Calculated properties

Crystal & Symmetry & System & Theory & Remark & Result & experimental value \\
\hline
GeHfO3 & R3m & (11-20) surface, 8.6 Å thick film & sX-LDA & - & calculated direct band gap 3.661 eV & - \\
InGa2BAs4 & R3m & (11-20) surface, 3.9 Å thick film & PBEsol & - & calculated direct band gap 1.623 eV & - \\
KAuSe & Cmcm & (010) surface, 4.1 Å thick film & HSE06 & - & calculated direct band gap 2.686 eV & - \\
BaZrO3 & R-3c & (10-10) surface, 6.8 Å thick film & HSEsol & - & calculated direct band gap 5.260 eV & bulk BaZrO3 (cubic perovskite, Pm-3m): smallest direct gap = 4.86 eV (UV-visible transmittance) \\
Bi2Sb2STe5 & P2/m & - & r²SCAN+D3(BJ) & - & calculated direct band gap 0.356 eV & - \\
Hg2SnSiAs4 & I-4 & (100) surface, 12.0 Å thick film & HISS & - & calculated direct band gap 1.334 eV & - \\
AgAlS2 & Pna2_1 & - & OFR2 & - & calculated direct band gap 2.192 eV & AgAlS2 (chalcopyrite, I-42d): band gap = 3.13 eV \\
SrZnAsF & P4/nmm & - & HSE06 & - & calculated direct band gap 1.536 eV & - \\
KAuCl4 & P2_1/c & (001) surface, 6.0 Å thick film & HSE03 & - & calculated direct band gap 2.667 eV & - \\
KNaPdS2 & Cmc2_1 & (010) surface, 16.5 Å thick film & HSE06 & - & calculated direct band gap 1.769 eV & - \\
MgBe2N2 & P-3m1 & (10-11) surface, 9.1 Å film & PBEsol & - & calculated direct band gap 2.829 eV & - \\
Pb4SSeTe2 & Cm & (010) surface, 8.8 Å thick film & sX-LDA & - & calculated direct band gap 1.218 eV & - \\
Ag3AsSe4 & Pmn2_1 & (100) surface, 15.9 Å thick film & PBEsol & - & calculated direct band gap 0.586 eV & - \\
ScInS3 & P2_1/m & - & HSE06+D3 & - & calculated direct band gap 2.937 eV; hole eff. mass (directional harmonic avg.) 0.707 m0 & - \\
Al2B4N5P & R3 & isolated sheet, layer count 1 & GW (G0W0 from r²SCAN) & - & calculated direct band gap 3.850 eV & - \\
SrS3 & Aea2 & - & HISS & - & calculated direct band gap 2.625 eV & - \\
SrZrPI & R3m & (11-20) surface, 8.1 Å film & HSE12 & doubtful & calculated direct band gap 0.422 eV & - \\
PbSnS2 & P2_1/c & isolated sheet, 2 layers thick & GW (G0W0 from r²SCAN) & - & calculated direct band gap 2.168 eV & - \\
CoCl3 & C2/m & - & HSE06 & - & calculated direct band gap 3.451 eV & - \\
LaYO3 & P6/mmm & (10-11) surface, 16.2 Å film & PBEsol & - & calculated direct band gap 2.031 eV & - \\
SnGeSeTe & Cc & - & HISS & - & calculated direct band gap 0.389 eV & - \\
WMoSSe3 & P21/m & sheet, 2 layers & HSE06+D3 & - & calculated direct band gap 2.115 eV & - \\
Al2O3 & C2/c & (010) surface, 5.7 Å thick film & HSE06 & - & calculated direct band gap 5.086 eV & bulk Al2O3 (corundum (alpha), R-3c): optical gap = 8.8 eV (300 K, optical spectroscopy) \\
BaLa2SnO6 & P21/c & - & HISS & - & calculated direct band gap 6.174 eV & - \\